First-principles data

CeHgN2 (R-3m) | r2SCAN | density ρ: 8.35 g/cm^3 | signed distance to the hull of all other phases (positive above): 230 meV per atom | cohesion energy: 4.20 eV per atom
Mo3Re (#166) | anisotropic Eliashberg theory in PBEsol | critical temperature within the anisotropic Migdal–Eliashberg formalism: 12.9 K; vs measured: Mo3Re (phase not stated): superconducting temperature = 10 K
MgCoGe (Pnma) | r2SCAN | magnetic moment: 0.00 Bohr magnetons per atom
BaSrB4C4 (#83) | r2SCAN | magnetic moment: 0.00 Bohr magnetons per atom
SrIrSi (P4/nmm) | phonons alone in r2SCAN, at 300 K | electron MFP at 300 K from r²SCAN: 9.5 nm
NaGaSe2 (#43) | r2SCAN+rVV10 | theoretical electronic band gap: 2.37 eV
Na2CdZnF6 (R3) | LDA | theoretical lowest direct bandgap: 3.42 eV
I-Cu2WS4 | r2SCAN | E_form: -0.55 eV per atom
TaNb (Cmmm) | PBEsol | coherence length ξ of the defect-free superconductor: 34 nm | λ × mean-squared phonon energy: 270 meV² | Fermi-surface variation of the superconducting energy gap Δ: 23 % | London penetration depth λL in the clean limit: 32 nm | logarithmic average phonon frequency ω_log: 13.4 meV
Rb2PdAs2 (Cmcm) | r2SCAN+rVV10 | lowest zone-centre optical mode frequency: 47 cm⁻¹ | frequency of the highest optical mode at the Γ point (LO–TO splitting included): 288 cm⁻¹
Na16In4S7 (#65) | r2SCAN+rVV10 | atomic volume: 23.4 Å^3/atom
Sc2Cd6SnC (R3m) | PBEsol | E_form: -0.22 eV per atom
Ba3TiO4(O2) (#123) | r2SCAN | atomic volume: 16.3 Å^3/atom
Zn3BeTe4 (#121) | r2SCAN+rVV10 (remark: without LO-TO splitting) | highest optical phonon frequency at Γ: 437 cm⁻¹
NaCuO2 (#63), temperature: 300 | Boltzmann equation in PET-OMAD, on a structure that the potential relaxed and DFT didn't | average κL at 300 K (MLIP, BTE): 5.31 W m⁻¹ K⁻¹ | largest principal value of the lattice thermal conductivity tensor at 300 K (machine learning interatomic potential, phonon BTE): 10.70 W m⁻¹ K⁻¹ | lowest directional lattice thermal conductivity at 300 K from the Boltzmann transport equation with a machine-learning interatomic potential: 2.25 W m⁻¹ K⁻¹ | lattice thermal conductivity anisotropy ratio κ_max/κ_min at 300 K (BTE, machine-learned potential): 4.76 | mean lattice contribution to the thermal conductivity at 300 K with all elements monoisotopic (Boltzmann equation, machine-learnt potential): 5.34 W m⁻¹ K⁻¹ | average phonon linewidth-to-frequency ratio at 300 K from the Boltzmann transport equation with a machine-learned interatomic potential: 4.1 %
YPt2Si2 (#129) | r2SCAN | density ρ: 10.38 g/cm^3 | signed distance to the hull of all other phases (positive above): -63 meV per atom | cohesion energy: 6.12 eV per atom | D(EF): 0.43 per eV per atom
TlTcO4 (Pnma) | r2SCAN+rVV10 | density ρ: 5.94 g/cm^3 | signed distance to the hull of all other phases (positive above): 13 meV per atom | cohesion energy: 4.86 eV per atom
Pb2Al2Te5 (P-3m1) | rVV10 | density ρ: 5.77 g/cm^3
LiPdGa2 (#225) | r2SCAN | mean absorption cross section per unit volume of a small sphere in water at wavelengths from 700 to 1350 nm: 5.9 μm² per μm³ | mean absorption cross section per unit volume of a small sphere in water at wavelengths from 400 to 700 nm: 14.2 μm² per μm³
Zn2P2S6 (#12) | r2SCAN+D4 | total (electronic + ionic) dielectric constant: 13.4
Na4BaTe2 (#160) | r2SCAN+rVV10 | magnetic moment: 0.00 Bohr magnetons per atom
BaPt2Cd2 (#139) | r2SCAN | density ρ: 10.49 g/cm^3 | signed distance to the hull of all other phases (positive above): -7 meV per atom | cohesion energy: 3.75 eV per atom | D(EF): 0.39 per eV per atom
LaBe2Al (#65) | r2SCAN | atomic volume: 20.6 Å^3/atom
BiSI (Pnma) | r2SCAN+rVV10 | density ρ: 6.00 g/cm^3 | signed distance to the hull of all other phases (positive above): 30 meV per atom | cohesion energy: 2.83 eV per atom; vs measured: density = 6.87 g/cm³ (298 K, X-ray)
BaThO3 (#74) | r2SCAN | atomic volume: 18.3 Å^3/atom; vs measured: BaThO3 (Pm-3m): volume = 17.98 Å³/atom (diffraction)
Y3Th2CoC2 (#47) | r2SCAN | maximum local moment m_max: 1.01 Bohr magnetons | magnetic polarization J: 0.03 T | absolute value of the spin polarization at EF: 2 % | energetic preference for ferromagnetism over the lowest-lying alternative ordering: 73 meV per magnetic atom
Th7P8 (Fm-3m) | r2SCAN, from the optical spectrum | Drude plasma energy ħω_p: 3.63 eV
PbBi2HgTe4 (#166) | r2SCAN+rVV10 | atomic volume: 35.0 Å^3/atom
Zn2BeTe3 (#44) | r2SCAN | electron effective mass m*: 0.32 mₑ
RbReO2Cl4 (#1) | the Bethe-Salpeter equation (on r2SCAN's bands) | S1 exciton binding energy (BSE): 1.941 eV | energy separation from S1 to the first bright excitonic state: 903 meV | first bright exciton's total oscillator strength: 0.21 per nm³ | polarization-maximized oscillator strength of the lowest bright excitonic transition: 0.6 per nm³ | energy of the lowest singlet exciton relative to the lowest triplet: 84.2 meV
CuNBr (P-3m1) | r2SCAN+D4 | magnetic moment: 0.00 Bohr magnetons per atom
Ti2MoHg (Fm-3m) | anisotropic Eliashberg theory in PBEsol | critical temperature within the anisotropic Migdal–Eliashberg formalism: 0.2 K